Simulation summary

Experimentally, ZrNiSn (F-43m) has a volume of 18.91 Å³/atom (diffraction). Calculations on hexagonal zirconium nickel stannide (space group P$\bar{6}$2m, hexagonal) with r²SCAN yield a cell volume per atom of 18 Å3/atom.
Calculations on tetragonal Bi$_2$Te (space group P4/nmm, tetragonal) (at 1.5 GPa) with PBE+D3(BJ) yield a cell volume per atom of 29 Å3/atom.
With GGA-PBE, we obtain for CaMn2PAs (space group P3m1) (at 4 GPa) a cell volume per atom of 18 Å3/atom.
With r²SCAN, we obtain for Cs2AlGaS4 (space group C2) a cell volume per atom of 31 Å3/atom.
With GGA-PBEsol, we obtain for CdHgS2 (space group P3m1) (-1.2% biaxial strain in the (10-10) plane) a cell volume per atom of 25 Å3/atom.
With PET-OMat-S (machine-learned potential), we obtain for tetragonal ordered Hg$_{0.5}$Zn$_{0.5}$Te (space group P$\bar{4}$m2, tetragonal) (+3% biaxial strain in the (110) plane) a cell volume per atom of 34 Å3/atom.
Calculations on MgLa2S4 (space group Fd-3m) (at 3 GPa) with LDA yield a cell volume per atom of 26 Å3/atom.
Calculations on orthorhombic Ga$_6$SbBi$_5$ (space group Pmm2, orthorhombic) with GGA-PBEsol yield a cell volume per atom of 31 Å3/atom.
Calculations on tetragonal Ca$_2$CdZnO$_4$ (space group P4/mmm, tetragonal) with SevenNet-0 (machine-learned potential) yield a cell volume per atom of 13 Å3/atom.
Calculations on tetragonal ditantalum silicide (space group I4/mcm, tetragonal) (+1.5% biaxial strain in the (001) plane) with GGA-PBEsol yield a cell volume per atom of 16 Å3/atom.
As measured, Rb2TeCl6 (Fm-3m) has a volume of 29.77 Å³/atom (diffraction). With PET-OMAD-S (machine-learned potential), we obtain for vacancy-ordered double perovskite Rb2TeCl6 (space group Fm-3m) a cell volume per atom of 30 Å3/atom.
Calculations on CrTaS4 (space group Cmmm) (-1.5% uniaxial strain along [010]) with MACE-MPA-0 (machine-learned potential) yield a cell volume per atom of 19 Å3/atom.
Calculations on monoclinic Si$_2$GeO$_6$ (space group C2, monoclinic) with MACE-MPA-0 (machine-learned potential) yield a cell volume per atom of 14 Å3/atom.
In experiments on unstrained CaCH2O3Cl (C2/m), the volume is 11.88 Å³/atom (diffraction). Calculations on monoclinic CaCH$_2$O$_3$Cl (space group C2/m, monoclinic) (+2% biaxial strain in the (001) plane) with PET-MAD-S 1.6 (machine-learned potential) yield a cell volume per atom of 12 Å3/atom.
With GGA-PBEsol, we obtain for orthorhombic MnFeNi$_2$ (space group Pmm2, orthorhombic) a cell volume per atom of 11 Å3/atom.
With GGA-PBE, we obtain for rhombohedral ordered Mg$_{0.5}$Zn$_{0.5}$Te (space group R3m, rhombohedral) a cell volume per atom of 32 Å3/atom.
With GGA-PBE, we obtain for orthorhombic InCrO$_3$ (space group Pna2$_1$, orthorhombic) (+1.6% biaxial strain in the (100) plane) a cell volume per atom of 11 Å3/atom.
With GGA-PBE, we obtain for rhombohedral ordered Ga$_{0.75}$Al$_{0.25}$Sb (space group R3m, rhombohedral) (+1% uniaxial strain along [0001]) a cell volume per atom of 30 Å3/atom.
Calculations on monoclinic HfZr$_3$TiN$_5$ (space group Cm, monoclinic) (-2.4% uniaxial strain along [001]) with GGA-PBEsol yield a cell volume per atom of 11 Å3/atom.
With optB88-vdW, we obtain for hexagonal WSeTe (space group P6$_3$mc, hexagonal) (+2% uniaxial strain along [11-20]) a cell volume per atom of 24 Å3/atom.
With MACE-MPA-0 (machine-learned potential), we obtain for tetragonal Ca$_2$CoAg (space group P4/mmm, tetragonal) (-1% biaxial strain in the (001) plane) a cell volume per atom of 23 Å3/atom.
Experiment gives MgAg (Pm-3m) a volume of 18.16 Å³/atom (diffraction). With GGA-PBE, we obtain for B2 MgAg a cell volume per atom of 19 Å3/atom.
Measurements on Ag3Sb (Pmm2) find a volume of 18.69 Å³/atom (diffraction). Calculations on Ag3Sb (space group Pm-3m) with GGA-PBEsol yield a cell volume per atom of 19 Å3/atom.
Calculations on monoclinic Sn$_5$Si$_7$ (space group Cm, monoclinic) (+2% biaxial strain in the (001) plane) with PET-OMAD-S (machine-learned potential) yield a cell volume per atom of 26 Å3/atom.
Calculations on rhombohedral AuLi$_5$Cl$_6$ (space group R3, rhombohedral) (+2.4% uniaxial strain along [0001]) with PET-OMat-S (machine-learned potential) yield a cell volume per atom of 22 Å3/atom.
In experiments on CdTe (F-43m) at ambient pressure, the volume is 34.01 Å³/atom (diffraction). With GGA-PBEsol, we obtain for wurtzite cadmium(II) telluride (at 1 GPa) a cell volume per atom of 34 Å3/atom.
Calculations on 1T-TiSSe (space group P3m1) with optB88-vdW yield a cell volume per atom of 21 Å3/atom.
With PET-OMat-S (machine-learned potential), we obtain for orthorhombic ScPb$_2$TaO$_6$ (space group Amm2, orthorhombic) a cell volume per atom of 14 Å3/atom.
With GGA-PBEsol, we obtain for monoclinic CaBAs (space group C2/m, monoclinic) (-2.4% biaxial strain in the (001) plane) a cell volume per atom of 20 Å3/atom.
With SevenNet-0 (machine-learned potential), we obtain for hexagonal Mo$_3$Sn (space group P6$_3$/mmc, hexagonal) a cell volume per atom of 17 Å3/atom.
Experiment gives unstrained ZrO2 (P42/nmc) a volume of 11.13 Å³/atom (diffraction). Calculations on tetragonal zirconium oxide (-2% uniaxial strain along [110]) with GGA-PBEsol yield a cell volume per atom of 11 Å3/atom.
With r2SCAN+SOC, we obtain for AlLa (space group Pm-3m) a cell volume per atom of 28 Å3/atom.